{"formula": "PbGe", "sg": "F-43m, #216", "xc": "DFT (PBE)", "bulk modulus B0 [GPa]": 36}
{"formula": "In4Ga2P3Sb3", "sg": "P3m1, #156", "xc": "PET-MAD-S 1.6 (machine-learned potential)", "bulk modulus B0 [GPa]": 52}
{"formula": "TaC", "sg": "P-6m2", "case": "on the lattice of MoC", "xc": "DFT (PBE)", "bulk modulus B0 [GPa]": 428, "experiment": "unstrained TaC (Fm-3m): bulk modulus = 344 GPa (room-temperature experiment of Brown et al. 1966)"}
{"formula": "ZrIn3N4", "sg": "Pm-3m", "xc": "DFT (LDA)", "bulk modulus B0 [GPa]": 184}
{"formula": "Mo", "sg": "Im-3m", "xc": "BLYP", "bulk modulus B0 [GPa]": 235, "experiment": "bulk modulus = 264 GPa (bcc)"}
{"formula": "Ni", "sg": "Fm-3m", "xc": "DFT (r2SCAN)", "bulk modulus B0 [GPa]": 220, "experiment": "bulk modulus = 186 GPa (fcc)"}
{"formula": "Al2AsBi", "sg": "P3m1, #156", "xc": "DFT (PBEsol)", "bulk modulus B0 [GPa]": 54}
{"formula": "ordered Ga0.625Al0.375S", "sg": "P3m1, #156", "xc": "PET-OMat-S+D3(BJ) (machine-learned potential)", "bulk modulus B0 [GPa]": 35}
{"formula": "TaNb5C6", "sg": "Pmm2, #25", "xc": "PET-OMAD-S (machine-learned potential)", "bulk modulus B0 [GPa]": 261}
{"formula": "Ca3ZnO4", "sg": "Pm-3m, #221", "xc": "MACE-MPA-0 (machine-learned potential)", "bulk modulus B0 [GPa]": 111}
{"formula": "WCoNi2", "sg": "Pmmm, #47", "xc": "SevenNet-0 (machine-learned potential)", "remark": "not the ground state", "bulk modulus B0 [GPa]": 266}
{"formula": "IrPt2TiSi4", "sg": "Pm", "xc": "MACE-MPA-0 (machine-learned potential)", "bulk modulus B0 [GPa]": 162}